Calculated properties

KLaZr₂O₆ (I4̄2m, tetragonal), -1.2% isotropic strain within the (001) plane by PBEsol → computed band gap 3.82 eV
cubic Li3Bi (Fm-3m) by GW (G0W0@PBEsol) → computed band gap 0.89 eV; vs experiment: band gap = 0.7 eV (thermal gap)
Ru₃Ge (Pm3̄m, cubic), using the Fe₃Ge cell parameters by r²SCAN → computed band gap 0.00 eV
SrMg₂P₂ (P3̄m1, trigonal) by PBE0@PBE → computed band gap 2.81 eV
IrPd₃GeSi₃ (Pm, monoclinic) by optB88-vdW → computed band gap 0.00 eV
Zn3SSeTe (P3m1) by WC → computed band gap 0.00 eV
Sn (Cmmm) by PBE → computed band gap 0.00 eV; vs experiment: Sn (α (gray tin)): band gap = 0.0 eV
defect chalcopyrite cadmium gallium selenide, (001)-plane biaxial strain: -1.5%, cell clamped out of plane by HSE06@PBE → computed band gap 2.14 eV; vs experiment: unstrained CdGa2Se4 (I-4): band gap = 2.43 eV (single crystal, photoelectric measurements)
Hf₄AgZnAl₆ (C2/m, monoclinic) by rev-vdW-DF2 → computed band gap 0.00 eV
TaWCo₃Cu (R3m, rhombohedral), (0001)-plane biaxial strain: +1%, cell clamped out of plane by PBE → computed band gap 0.00 eV
ordered MoSe₁.₅Te₀.₅ (P3m1, trigonal), +1.2% isotropic strain within the (0001) plane by PBE → computed band gap 0.54 eV; vs experiment: MoSe1.5Te0.5 (alloy, P63/mmc): optical gap = 1.42 eV (1 layer, photoluminescence peak)
güggenite (MgCu₂O₃) by PBE → computed band gap 0.00 eV; vs experiment: band gap = 1.0 eV